DFT results

crystal, symmetry, functional, remark, result, observed
UB4 (uranium boride), P4/mbm, LAK, in its own antiferromagnetic order, net magnetic moment μ 0.00 μB/atom, -
permingeatite (Cu3SbSe4), -, RPBE, -, C33 66.7 GPa; C44 26.3 GPa; C66 24.8 GPa, -
orthorhombic perovskite LaScO3, -, DFT (PBEsol), -, atomic volume 13.1 Å³ per atom, volume = 13.31 Å³/atom (diffraction)
beta-Ag2MoO4, -, rev-vdW-DF2, -, a 9.322 Å, a = 9.26 Å (spinel)